Relaxed structures from a DFT study of Fe on Sc's site in Sc2O3 (Ia-3)

They can include metastable forms and reference structures, such as a clean host or a free molecule. Learned potentials proposed many of the starting structures, and made any amorphous part.

A periodic cell (FeO48Sc31, charge +1, atomic moments summing to 3.9 μB), relaxed in r2SCAN with forces of up to 0.10 eV/Å left:
80
Lattice="0 0 -9.8336 0 9.8336 0 9.8336 0 0" pbc="T T T"
Sc 4.914 0.037 -9.823
Sc 7.376 7.048 -9.827
Sc 2.476 7.746 -9.822
O 3.484 1.293 -8.9
O 6.301 3.639 -8.9
O 1.387 6.252 -8.879
O 8.508 8.558 -8.891
O 8.9 1.405 -8.554
O 0.926 3.547 -8.558
O 5.821 6.356 -8.548
O 6.213 0.949 -8.444
O 3.62 3.981 -8.45
O 8.531 5.87 -8.422
O 3.909 8.568 -8.438
O 1.404 8.998 -8.344
Sc 4.901 2.451 -7.753
Sc 9.828 7.352 -7.702
Fe 2.756 0.002 -7.377
Sc 7.736 0 -7.377
Sc 2.107 4.915 -7.379
Sc 7.005 4.917 -7.378
Sc 9.828 2.481 -7.054
Sc 4.898 7.383 -7
O 1.405 0.839 -6.408
O 3.909 1.268 -6.315
O 8.531 3.963 -6.33
O 3.62 5.85 -6.307
O 6.213 8.884 -6.311
O 5.82 3.479 -6.205
O 0.926 6.284 -6.2
O 8.899 8.428 -6.201
O 8.508 1.276 -5.864
O 1.387 3.582 -5.875
O 6.301 6.194 -5.854
O 3.483 8.542 -5.857
Sc 2.476 2.089 -4.93
Sc 7.375 2.785 -4.928
Sc 4.909 4.906 -4.92
Sc 9.829 4.899 -4.911
Sc 2.448 7.013 -4.915
Sc 7.377 7.71 -4.916
Sc 0.005 9.787 -4.901
Sc 4.914 9.797 -4.932
O 6.308 1.272 -4
O 3.516 3.611 -3.994
O 8.445 6.2 -3.974
O 1.397 8.529 -3.949
O 0.952 1.39 -3.68
O 3.636 0.93 -3.55
O 8.882 3.512 -3.641
O 3.976 6.303 -3.624
O 5.855 8.433 -3.63
O 6.205 3.967 -3.531
O 1.281 5.843 -3.523
O 8.554 8.893 -3.525
Sc 4.918 2.455 -2.818
Sc 0.005 7.363 -2.788
Sc 2.121 0 -2.462
Sc 7.022 0 -2.461
Sc 2.805 4.916 -2.461
Sc 7.716 4.918 -2.46
Sc 0.005 2.472 -2.135
Sc 4.917 7.379 -2.104
O 8.555 0.942 -1.398
O 1.28 3.992 -1.4
O 6.204 5.867 -1.389
O 3.634 8.905 -1.369
O 5.856 1.403 -1.292
O 3.976 3.532 -1.298
O 8.884 6.322 -1.28
O 0.952 8.443 -1.241
O 1.395 1.302 -0.974
O 8.446 3.634 -0.948
O 3.514 6.224 -0.927
O 6.308 8.561 -0.92
Sc 0.004 0.046 -0.021
Sc 7.377 2.123 -0.005
Sc 2.447 2.819 -0.01
Sc 4.908 4.929 -0.001
Sc 9.829 4.934 -0.01

A periodic cell (FeO48Sc31, charge +3), relaxed in r2SCAN with forces of up to 0.14 eV/Å left:
80
Lattice="0 0 -9.8336 0 9.8336 0 9.8336 0 0" pbc="T T T"
Sc 2.501 7.729 -9.829
O 6.318 3.635 -8.878
O 1.399 6.256 -8.867
O 8.52 8.553 -8.886
O 3.275 1.12 -8.637
O 8.894 1.398 -8.552
O 0.926 3.563 -8.559
O 5.838 6.341 -8.558
O 3.951 8.555 -8.477
O 6.184 0.949 -8.438
O 3.632 3.897 -8.425
O 8.546 5.872 -8.423
O 1.446 8.986 -8.317
Sc 4.954 2.464 -7.674
Sc 9.827 7.347 -7.69
Fe 2.747 0.004 -7.369
Sc 2.119 4.913 -7.376
Sc 7.037 4.914 -7.374
Sc 7.739 9.832 -7.374
Sc 9.824 2.485 -7.06
Sc 4.952 7.367 -7.072
O 1.443 0.852 -6.431
O 3.95 1.281 -6.265
O 8.545 3.959 -6.323
O 3.63 5.928 -6.325
O 6.183 8.88 -6.311
O 5.839 3.491 -6.189
O 0.926 6.264 -6.192
O 8.893 8.431 -6.197
O 3.269 8.705 -6.113
O 8.521 1.278 -5.862
O 1.398 3.575 -5.882
O 6.317 6.194 -5.871
Sc 4.984 0.034 -4.907
Sc 2.499 2.105 -4.915
Sc 7.401 2.794 -4.916
Sc 4.93 4.93 -4.908
Sc 9.828 4.887 -4.908
Sc 2.402 6.98 -4.905
Sc 7.385 7.696 -4.914
Sc 0.002 9.795 -4.9
O 6.33 1.271 -3.998
O 3.537 3.625 -3.986
O 8.459 6.196 -3.97
O 1.455 8.541 -3.99
O 0.974 1.383 -3.664
O 8.898 3.505 -3.63
O 3.969 6.332 -3.643
O 5.866 8.445 -3.632
O 3.664 0.927 -3.546
O 6.214 3.971 -3.531
O 1.303 5.849 -3.527
O 8.584 8.892 -3.524
Sc 4.932 2.464 -2.802
Sc 0.01 7.362 -2.778
Sc 2.829 4.914 -2.458
Sc 7.722 4.917 -2.457
Sc 2.155 9.832 -2.459
Sc 7.055 9.83 -2.457
Sc 0.011 2.468 -2.136
Sc 4.931 7.365 -2.114
O 8.585 0.939 -1.393
O 1.303 3.982 -1.386
O 6.212 5.859 -1.382
O 3.663 8.902 -1.369
O 5.866 1.385 -1.283
O 3.969 3.499 -1.272
O 8.9 6.327 -1.284
O 0.976 8.446 -1.25
O 1.454 1.287 -0.927
O 8.458 3.634 -0.946
O 3.535 6.207 -0.928
O 6.329 8.559 -0.915
Sc 0.005 0.033 -0.013
Sc 7.385 2.135 -0.002
Sc 2.403 2.847 -0.013
Sc 4.93 4.9 -0.007
Sc 9.827 4.943 -0.006
Sc 7.401 7.035 0
Sc 4.981 9.8 -0.009

A periodic cell (FeO48Sc31, charge +3, atomic moments summing to 3.8 μB), relaxed in r2SCAN with forces of up to 0.12 eV/Å left:
80
Lattice="0 0 -9.8336 0 9.8336 0 9.8336 0 0" pbc="T T T"
Sc 7.383 7.055 -9.829
Sc 2.472 7.743 -9.823
O 6.305 3.647 -8.893
O 1.395 6.252 -8.877
O 8.516 8.564 -8.89
O 3.328 1.198 -8.742
O 8.888 1.407 -8.554
O 0.924 3.556 -8.556
O 5.814 6.358 -8.556
O 3.953 8.589 -8.451
O 6.185 0.954 -8.445
O 3.624 3.944 -8.441
O 8.534 5.88 -8.423
O 1.451 8.991 -8.323
Sc 4.922 2.47 -7.72
Sc 0.003 7.359 -7.69
Sc 2.117 4.921 -7.377
Sc 7.029 4.921 -7.376
Fe 2.841 9.83 -7.378
Sc 7.726 9.83 -7.376
Sc 0.003 2.474 -7.062
Sc 4.924 7.364 -7.035
O 1.45 0.839 -6.432
O 3.95 1.237 -6.309
O 8.538 3.958 -6.333
O 3.624 5.891 -6.312
O 6.184 8.879 -6.31
O 5.818 3.479 -6.202
O 0.923 6.278 -6.194
O 8.885 8.424 -6.201
O 3.326 8.633 -6.016
O 8.516 1.271 -5.866
O 1.398 3.581 -5.874
O 6.305 6.19 -5.859
Sc 2.473 2.084 -4.935
Sc 7.385 2.78 -4.934
Sc 4.91 4.921 -4.916
Sc 9.821 4.894 -4.918
Sc 2.41 7.012 -4.911
Sc 7.379 7.7 -4.916
Sc 0.01 9.777 -4.917
Sc 4.949 9.814 -4.904
O 6.306 1.264 -4.007
O 3.511 3.615 -3.999
O 8.44 6.195 -3.97
O 1.412 8.533 -3.948
O 0.954 1.393 -3.689
O 3.641 0.928 -3.554
O 8.88 3.503 -3.64
O 3.963 6.325 -3.64
O 5.851 8.433 -3.631
O 6.197 3.964 -3.533
O 1.279 5.843 -3.526
O 8.563 8.893 -3.524
Sc 4.913 2.461 -2.812
Sc 0.002 7.364 -2.778
Sc 2.131 0 -2.46
Sc 2.8 4.917 -2.463
Sc 7.701 4.918 -2.46
Sc 7.042 9.832 -2.462
Sc 0 2.469 -2.143
Sc 4.911 7.372 -2.113
O 8.562 0.944 -1.395
O 1.282 3.984 -1.394
O 6.199 5.867 -1.391
O 3.641 8.911 -1.366
O 5.852 1.408 -1.291
O 3.965 3.506 -1.284
O 8.882 6.327 -1.279
O 0.95 8.444 -1.23
O 1.415 1.3 -0.968
O 8.443 3.64 -0.948
O 3.513 6.22 -0.932
O 6.306 8.572 -0.918
Sc 4.946 0.016 -0.017
Sc 0.014 0.052 -0.005
Sc 7.378 2.137 -0.003
Sc 2.411 2.822 -0.005
Sc 4.908 4.92 -0.007
Sc 9.823 4.945 -0.004

A periodic cell (FeO48Sc31, charge -3, atomic moments summing to 2.2 μB), relaxed in r2SCAN with forces of up to 0.27 eV/Å left:
80
Lattice="0 0 -9.8336 0 9.8336 0 9.8336 0 0" pbc="T T T"
Sc 4.891 0.015 -9.79
Sc 4.908 4.943 -9.826
Sc 9.829 4.937 -9.823
Sc 7.383 7.034 -9.812
Sc 2.475 7.78 -9.781
O 3.663 1.431 -9.096
O 6.303 3.638 -8.91
O 1.398 6.215 -8.914
O 8.428 8.555 -8.898
O 8.886 1.415 -8.569
O 0.93 3.53 -8.559
O 4.036 8.414 -8.576
O 5.864 6.313 -8.536
O 1.242 8.966 -8.538
O 6.228 0.947 -8.436
O 3.613 4.022 -8.449
O 8.548 5.848 -8.445
Sc 4.869 2.419 -7.74
Sc 0.107 7.462 -7.67
Sc 7.729 0.004 -7.381
Sc 2.08 4.915 -7.383
Sc 7.024 4.93 -7.375
Sc 0.021 2.427 -7.032
Sc 4.867 7.431 -7.012
Fe 2.4 9.15 -7.007
O 1.3 0.994 -6.344
O 8.542 3.963 -6.31
O 3.601 5.828 -6.316
O 6.214 8.917 -6.327
O 5.875 3.557 -6.221
O 0.828 6.178 -6.217
O 8.821 8.41 -6.211
O 4.074 1.502 -6.127
O 8.445 1.274 -5.875
O 1.399 3.615 -5.854
O 6.299 6.219 -5.85
O 3.668 8.497 -5.639
Sc 4.938 0.057 -4.951
Sc 2.485 2.081 -4.971
Sc 2.364 7.074 -5.035
Sc 0.136 9.736 -5.039
Sc 7.372 2.799 -4.947
Sc 4.895 4.936 -4.931
Sc 9.825 4.877 -4.906
Sc 7.36 7.731 -4.909
O 6.343 1.309 -3.96
O 3.515 3.642 -3.982
O 8.416 6.186 -3.969
O 1.406 8.522 -3.887
O 0.954 1.373 -3.645
O 8.867 3.496 -3.626
O 3.987 6.312 -3.627
O 5.875 8.459 -3.62
O 3.645 0.957 -3.501
O 6.203 3.989 -3.531
O 1.269 5.851 -3.541
O 8.557 8.874 -3.529
Sc 4.92 2.471 -2.809
Sc 9.83 7.383 -2.804
Sc 2.112 0.008 -2.458
Sc 7.714 4.916 -2.457
Sc 2.81 4.954 -2.485
Sc 7.043 9.831 -2.469
Sc 0.016 2.449 -2.135
Sc 4.904 7.398 -2.121
O 8.547 0.962 -1.42
O 1.281 3.998 -1.423
O 6.202 5.864 -1.394
O 3.631 8.909 -1.394
O 5.884 1.409 -1.306
O 3.99 3.577 -1.317
O 8.886 6.314 -1.286
O 0.925 8.446 -1.292
O 1.386 1.31 -0.96
O 6.33 8.547 -0.952
O 8.441 3.636 -0.947
O 3.518 6.231 -0.938
Sc 9.832 0.01 -0.017
Sc 7.366 2.12 -0.009
Sc 2.475 2.825 -0.017

A periodic cell (FeO48Sc31, charge -2, atomic moments summing to 3.1 μB), relaxed in r2SCAN with forces of up to 0.12 eV/Å left:
80
Lattice="0 0 -9.8336 0 9.8336 0 9.8336 0 0" pbc="T T T"
Sc 4.88 0.001 -9.779
Sc 4.912 4.932 -9.829
Sc 9.832 4.927 -9.83
Sc 7.382 7.031 -9.825
Sc 2.474 7.756 -9.814
O 3.648 1.41 -9.076
O 6.303 3.632 -8.907
O 1.402 6.212 -8.906
O 8.435 8.551 -8.901
O 8.893 1.404 -8.56
O 0.932 3.528 -8.555
O 3.997 8.387 -8.558
O 5.87 6.311 -8.539
O 1.245 8.942 -8.514
O 6.223 0.936 -8.433
O 3.617 4.017 -8.447
O 8.555 5.856 -8.442
Sc 4.867 2.415 -7.738
Sc 0.069 7.42 -7.702
Sc 7.733 0.001 -7.383
Sc 2.089 4.91 -7.384
Sc 7.027 4.919 -7.38
Sc 0.018 2.436 -7.031
Sc 4.902 7.403 -7.022
Fe 2.436 9.275 -7.047
O 1.28 0.978 -6.307
O 8.547 3.967 -6.315
O 3.61 5.852 -6.326
O 6.221 8.906 -6.322
O 5.871 3.552 -6.219
O 0.862 6.218 -6.211
O 8.864 8.424 -6.209
O 4.051 1.483 -6.137
O 8.436 1.281 -5.867
O 1.399 3.62 -5.854
O 6.308 6.215 -5.855
O 3.636 8.521 -5.7
Sc 4.94 0.06 -4.953
Sc 2.485 2.094 -4.958
Sc 2.401 7.053 -5.002
Sc 0.073 9.792 -4.981
Sc 7.368 2.809 -4.939
Sc 4.904 4.928 -4.93
Sc 9.827 4.889 -4.911
Sc 7.369 7.732 -4.913
O 6.337 1.309 -3.962
O 3.519 3.641 -3.984
O 8.426 6.196 -3.974
O 1.401 8.537 -3.933
O 0.946 1.386 -3.634
O 8.875 3.507 -3.627
O 3.98 6.318 -3.638
O 5.872 8.455 -3.627
O 3.642 0.954 -3.506
O 6.202 3.992 -3.53
O 1.277 5.859 -3.539
O 8.553 8.889 -3.527
Sc 4.921 2.467 -2.803
Sc 9.832 7.383 -2.811
Sc 2.113 0.011 -2.461
Sc 7.028 0 -2.458
Sc 2.812 4.943 -2.482
Sc 7.718 4.918 -2.458
Sc 0.008 2.457 -2.123
Sc 4.913 7.394 -2.123
O 8.544 0.955 -1.411
O 1.283 3.997 -1.418
O 6.204 5.862 -1.397
O 3.628 8.899 -1.398
O 5.872 1.4 -1.296
O 3.988 3.568 -1.312
O 8.894 6.315 -1.291
O 0.931 8.447 -1.296
O 1.383 1.304 -0.957
O 8.438 3.635 -0.941
O 3.519 6.224 -0.945
O 6.323 8.541 -0.948
Sc 9.829 0.014 -0.019
Sc 7.361 2.113 -0.005
Sc 2.477 2.815 -0.012

A periodic cell (FeO48Sc31, atomic moments summing to 4.8 μB), relaxed in r2SCAN:
80
Lattice="0 0 -9.8336 0 9.8336 0 9.8336 0 0" pbc="T T T"
Sc 0.018 0.015 -9.826
Sc 4.902 0.005 -9.817
Sc 2.453 2.801 -9.828
Sc 7.376 7.033 -9.831
Sc 2.467 7.739 -9.82
O 6.306 3.627 -8.897
O 1.395 6.217 -8.892
O 8.462 8.552 -8.897
O 3.477 1.26 -8.85
O 0.935 3.529 -8.55
O 8.896 1.398 -8.547
O 5.848 6.321 -8.546
O 3.968 8.463 -8.529
O 6.203 0.94 -8.441
O 3.625 3.97 -8.441
O 8.544 5.865 -8.435
O 1.329 8.93 -8.407
Sc 4.904 2.446 -7.723
Sc 0.016 7.384 -7.723
Fe 2.791 0.001 -7.377
Sc 7.728 0 -7.378
Sc 2.108 4.916 -7.378
Sc 7.021 4.917 -7.378
Sc 0.015 2.45 -7.033
Sc 4.903 7.388 -7.03
O 1.328 0.905 -6.347
O 8.544 3.969 -6.318
O 3.625 5.863 -6.316
O 6.203 8.893 -6.315
O 3.967 1.37 -6.225
O 5.847 3.514 -6.207
O 0.935 6.304 -6.206
O 8.894 8.437 -6.209
O 8.462 1.282 -5.859
O 1.395 3.617 -5.863
O 6.307 6.205 -5.858
O 3.477 8.576 -5.906
Sc 2.466 2.096 -4.933
Sc 7.375 2.8 -4.924
Sc -0.001 4.91 -4.92
Sc 4.913 4.917 -4.922
Sc 2.454 7.031 -4.93
Sc 7.373 7.725 -4.918
Sc 0.019 9.818 -4.929
Sc 4.904 9.829 -4.938
O 6.305 1.282 -3.989
O 3.52 3.625 -3.984
O 8.441 6.205 -3.981
O 1.4 8.538 -3.971
O 0.94 1.392 -3.647
O 8.89 3.519 -3.634
O 3.975 6.317 -3.634
O 5.848 8.44 -3.633
O 3.627 0.932 -3.532
O 6.205 3.976 -3.527
O 1.287 5.856 -3.529
O 8.548 8.896 -3.529
Sc 4.915 2.454 -2.816
Sc -0.001 7.376 -2.804
Sc 2.106 0.001 -2.462
Sc 7.024 0 -2.461
Sc 2.804 4.916 -2.461
Sc 7.724 4.918 -2.46
Sc -0.001 2.459 -2.118
Sc 4.913 7.38 -2.106
O 8.548 0.939 -1.394
O 1.286 3.979 -1.393
O 6.204 5.858 -1.394
O 3.625 8.902 -1.388
O 5.848 1.394 -1.288
O 3.974 3.518 -1.288
O 8.892 6.314 -1.287
O 0.94 8.441 -1.273
O 1.398 1.294 -0.951
O 8.441 3.629 -0.942
O 3.519 6.21 -0.938
O 6.305 8.552 -0.932
Sc 7.373 2.109 -0.003
Sc 4.913 4.918 0.001
Sc 9.832 4.924 -0.001

A periodic cell (FeO48Sc31, charge +2, atomic moments summing to 2.9 μB), relaxed in r2SCAN with forces of up to 0.12 eV/Å left:
80
Lattice="0 0 -9.8336 0 9.8336 0 9.8336 0 0" pbc="T T T"
Sc 7.382 7.047 -9.83
Sc 2.471 7.746 -9.829
O 6.305 3.647 -8.894
O 1.39 6.252 -8.88
O 8.519 8.561 -8.893
O 3.336 1.198 -8.745
O 8.889 1.406 -8.551
O 0.919 3.56 -8.558
O 5.812 6.357 -8.553
O 6.188 0.953 -8.446
O 3.619 3.945 -8.442
O 8.531 5.879 -8.422
O 3.955 8.588 -8.449
O 1.455 8.991 -8.331
Sc 4.923 2.473 -7.728
Sc 0.003 7.358 -7.696
Fe 2.845 0 -7.379
Sc 2.11 4.918 -7.376
Sc 7.021 4.922 -7.377
Sc 7.732 9.83 -7.378
Sc -0.001 2.478 -7.061
Sc 4.921 7.363 -7.028
O 1.458 0.838 -6.428
O 3.958 1.244 -6.307
O 8.531 3.959 -6.334
O 3.619 5.892 -6.31
O 6.188 8.879 -6.308
O 5.813 3.48 -6.204
O 0.919 6.278 -6.195
O 8.889 8.425 -6.203
O 3.339 8.633 -6.008
O 8.518 1.272 -5.864
O 1.39 3.581 -5.874
O 6.302 6.19 -5.858
Sc 2.473 2.089 -4.929
Sc 7.383 2.787 -4.928
Sc 4.908 4.917 -4.911
Sc 9.819 4.893 -4.915
Sc 2.407 7.005 -4.908
Sc 7.38 7.7 -4.914
Sc 0.012 9.778 -4.915
Sc 4.947 9.815 -4.902
O 6.308 1.267 -4.007
O 3.514 3.613 -3.996
O 8.445 6.196 -3.972
O 1.413 8.53 -3.951
O 0.954 1.389 -3.686
O 3.642 0.926 -3.556
O 8.883 3.506 -3.642
O 3.963 6.322 -3.637
O 5.855 8.433 -3.627
O 6.2 3.965 -3.535
O 1.28 5.84 -3.529
O 8.564 8.896 -3.529
Sc 4.914 2.464 -2.814
Sc 9.833 7.363 -2.781
Sc 2.128 0.003 -2.461
Sc 7.041 0.002 -2.46
Sc 2.806 4.914 -2.461
Sc 7.705 4.915 -2.462
Sc 9.829 2.47 -2.14
Sc 4.912 7.369 -2.108
O 8.563 0.941 -1.392
O 1.279 3.989 -1.393
O 6.199 5.864 -1.387
O 3.643 8.912 -1.364
O 5.852 1.405 -1.292
O 3.962 3.508 -1.284
O 8.881 6.323 -1.282
O 0.953 8.449 -1.237
O 1.412 1.306 -0.968
O 8.443 3.637 -0.949
O 3.513 6.219 -0.928
O 6.308 8.568 -0.915
Sc 4.949 0.017 -0.019
Sc 0.014 0.055 -0.006
Sc 7.38 2.134 -0.004
Sc 2.407 2.83 -0.01
Sc 4.907 4.917 -0.01
Sc 9.818 4.941 -0.007

A periodic cell (FeO48Sc31, charge -2, atomic moments summing to 3.1 μB), relaxed in r2SCAN with forces of up to 0.23 eV/Å left:
80
Lattice="0 0 -9.8336 0 9.8336 0 9.8336 0 0" pbc="T T T"
Sc 2.455 7.722 -9.82
O 3.519 1.29 -8.903
O 6.306 3.626 -8.911
O 1.409 6.171 -8.907
O 8.396 8.524 -8.855
O 0.949 3.518 -8.56
O 5.857 6.308 -8.558
O 6.188 0.939 -8.455
O 8.808 1.482 -8.526
O 3.634 3.974 -8.45
O 8.546 5.834 -8.461
O 4.021 8.452 -8.547
O 1.345 8.811 -8.389
Sc 0.01 7.407 -7.769
Sc 4.916 2.449 -7.743
Sc 7.759 0.022 -7.434
Sc 2.106 4.909 -7.393
Sc 7.027 4.913 -7.404
Sc 2.787 9.819 -7.405
Sc 9.815 2.445 -7.068
Sc 4.932 7.385 -7.038
O 1.289 0.951 -6.333
O 8.54 3.985 -6.318
O 3.631 5.855 -6.327
O 6.213 8.904 -6.326
O 3.981 1.4 -6.211
O 5.853 3.522 -6.216
O 0.933 6.307 -6.224
O 8.904 8.444 -6.222
O 1.398 3.633 -5.864
O 6.314 6.201 -5.872
O 3.529 8.542 -5.863
O 8.447 1.294 -5.844
Sc 0.004 0.006 -4.938
Sc 4.92 0.002 -4.93
Sc 2.449 2.101 -4.927
Sc 7.382 2.806 -4.922
Sc 0.001 4.924 -4.928
Sc 4.916 4.918 -4.932
Sc 2.44 7.027 -4.937
Sc 7.383 7.737 -4.947
O 6.305 1.286 -3.993
O 3.52 3.631 -3.993
O 8.427 6.208 -3.997
O 1.377 8.543 -4.016
O 0.932 1.401 -3.655
O 5.852 8.426 -3.651
O 8.897 3.532 -3.642
O 3.976 6.314 -3.644
O 8.537 8.907 -3.578
O 3.621 0.929 -3.538
O 6.201 3.975 -3.535
O 1.293 5.85 -3.546
Sc 4.909 2.44 -2.822
Sc 9.817 7.407 -2.794
Sc 2.807 4.929 -2.464
Sc 7.734 4.915 -2.47
Sc 2.084 9.814 -2.429
Sc 7.045 9.815 -2.441
Sc 0.012 2.445 -2.103
Sc 4.916 7.382 -2.115
O 8.495 1.039 -1.502
O 1.297 4.001 -1.405
O 6.208 5.853 -1.417
O 3.657 8.9 -1.401
O 5.83 1.388 -1.306
O 3.98 3.524 -1.305
O 8.899 6.279 -1.309
O 1.067 8.299 -1.335
O 1.431 1.304 -1.003
O 8.439 3.652 -0.946
O 3.543 6.199 -0.946
O 6.288 8.537 -0.943
Fe 9.691 9.664 -0.29
Sc 4.917 0.005 -0.014
Sc 7.406 2.106 -0.019
Sc 2.434 2.779 -0.031
Sc 0.007 4.916 -0.014
Sc 4.926 4.916 -0.014
Sc 7.419 7.053 -0.026

A periodic cell (FeO48Sc31, charge -3, atomic moments summing to 2.2 μB), relaxed in r2SCAN with forces of up to 0.23 eV/Å left:
80
Lattice="0 0 -9.8336 0 9.8336 0 9.8336 0 0" pbc="T T T"
Sc 4.909 0.008 -9.83
Sc 4.869 4.904 -9.819
Sc 9.798 4.96 -9.824
Sc 7.353 7.05 -9.797
Sc 2.296 2.748 -9.714
Fe 0.374 0.793 -9.521
O 3.581 1.306 -8.896
O 6.276 3.636 -8.886
O 1.366 6.264 -8.895
O 8.261 8.488 -8.742
O 8.732 1.509 -8.467
O 0.845 3.707 -8.458
O 5.815 6.305 -8.524
O 3.978 8.468 -8.529
O 6.172 0.944 -8.433
O 3.584 3.988 -8.4
O 8.511 5.846 -8.433
O 1.28 8.902 -8.425
Sc 9.786 7.465 -7.765
Sc 4.902 2.469 -7.728
Sc 7.698 0.014 -7.386
Sc 2.744 0.062 -7.427
Sc 7.014 4.91 -7.369
Sc 2.061 4.973 -7.371
Sc 0.058 2.406 -7.052
Sc 4.896 7.404 -7.017
O 8.52 3.996 -6.281
O 3.619 5.874 -6.298
O 6.186 8.908 -6.291
O 1.291 0.913 -6.217
O 3.966 1.422 -6.197
O 5.838 3.532 -6.186
O 0.902 6.333 -6.207
O 8.881 8.455 -6.165
O 8.439 1.303 -5.812
O 1.405 3.642 -5.828
O 6.291 6.214 -5.843
O 3.506 8.557 -5.847
Sc 4.899 0.014 -4.923
Sc 9.802 0.014 -4.886
Sc 2.435 2.106 -4.889
Sc 7.391 2.819 -4.895
Sc 4.899 4.924 -4.902
Sc 9.813 4.909 -4.913
Sc 2.428 7.025 -4.927
Sc 7.365 7.734 -4.904
O 1.35 8.522 -4.051
O 6.295 1.299 -3.973
O 3.508 3.639 -3.96
O 8.41 6.2 -3.985
O 0.919 1.392 -3.636
O 8.89 3.533 -3.602
O 3.959 6.317 -3.615
O 5.833 8.438 -3.632
O 3.628 0.934 -3.539
O 6.187 3.987 -3.508
O 1.279 5.84 -3.525
O 8.52 8.886 -3.501
Sc 4.882 2.462 -2.787
Sc 9.833 7.384 -2.795
Sc 2.114 9.766 -2.489
Sc 7.035 0.023 -2.43
Sc 2.788 4.915 -2.409
Sc 7.715 4.924 -2.441
Sc 4.914 7.376 -2.094
Sc 0.029 2.415 -2.034
O 8.482 1.033 -1.458
O 6.172 5.848 -1.383
O 1.07 8.306 -1.399
O 3.67 8.894 -1.405
O 5.812 1.391 -1.289
O 3.978 3.546 -1.285
O 1.275 4.018 -1.339
O 8.849 6.347 -1.286
O 1.62 1.27 -1.127
O 8.391 3.694 -0.917
O 3.509 6.215 -0.918
O 6.308 8.549 -0.946
Sc 7.384 2.115 -0.026
Sc 2.401 7.776 -0.006

A periodic cell (FeO48Sc31, charge -3, atomic moments summing to 2.2 μB), relaxed in r2SCAN:
80
Lattice="0 0 -9.8336 0 9.8336 0 9.8336 0 0" pbc="T T T"
Sc 7.383 7.023 -9.823
Sc 2.416 7.76 -9.819
O 3.525 1.292 -8.891
O 6.307 3.621 -8.91
O 1.398 6.186 -8.907
O 8.337 8.485 -8.823
O 8.847 1.46 -8.516
O 0.943 3.522 -8.545
O 5.847 6.304 -8.545
O 4.018 8.443 -8.546
O 6.192 0.931 -8.441
O 3.637 3.988 -8.43
O 8.54 5.808 -8.447
O 1.339 8.817 -8.333
Sc 9.816 7.413 -7.761
Sc 4.922 2.453 -7.739
Sc 7.76 0.009 -7.417
Sc 2.094 4.92 -7.383
Sc 7.019 4.9 -7.389
Sc 2.803 9.823 -7.388
Sc 9.818 2.447 -7.034
Sc 4.93 7.385 -7.022
O 1.289 0.947 -6.315
O 8.542 3.982 -6.309
O 3.631 5.854 -6.319
O 6.209 8.903 -6.309
O 3.989 1.405 -6.199
O 5.853 3.517 -6.202
O 0.928 6.303 -6.212
O 8.903 8.437 -6.187
O 6.317 6.199 -5.856
O 3.526 8.546 -5.853
O 8.442 1.291 -5.824
O 1.401 3.633 -5.849
Sc -0.001 -0.001 -4.918
Sc 4.916 0 -4.919
Sc 2.452 2.097 -4.916
Sc 7.385 2.81 -4.904
Sc 4.916 4.917 -4.92
Sc 9.833 4.917 -4.919
Sc 2.446 7.022 -4.936
Sc 7.378 7.736 -4.922
O 6.305 1.288 -3.986
O 3.515 3.634 -3.982
O 8.43 6.199 -3.99
O 1.391 8.541 -4.015
O 0.928 1.397 -3.651
O 8.903 3.53 -3.627
O 3.978 6.316 -3.636
O 5.842 8.428 -3.639
O 3.623 0.93 -3.529
O 6.2 3.979 -3.519
O 1.289 5.852 -3.529
O 8.541 8.887 -3.523
Sc 4.902 2.447 -2.816
Sc 0.012 7.386 -2.805
Sc 7.027 0.01 -2.45
Sc 7.738 4.914 -2.456
Sc 2.811 4.932 -2.45
Sc 2.07 9.825 -2.422
Sc 0.015 2.42 -2.078
Sc 4.91 7.38 -2.099
O 8.492 1.015 -1.505
O 1.29 4.025 -1.391
O 6.194 5.845 -1.409
O 3.638 8.901 -1.399
O 5.813 1.39 -1.292
O 3.984 3.53 -1.293
O 8.889 6.312 -1.294
O 0.984 8.372 -1.323
O 1.494 1.348 -1.015
O 8.433 3.647 -0.931
O 3.524 6.211 -0.929
O 6.307 8.541 -0.948
Fe -0.001 -0.001 -0.003
Sc 4.915 -0.001 -0.003
Sc 7.415 2.074 -0.02
Sc 2.447 2.809 -0.017
Sc 4.916 4.917 -0.002
Sc 9.832 4.917 -0.002
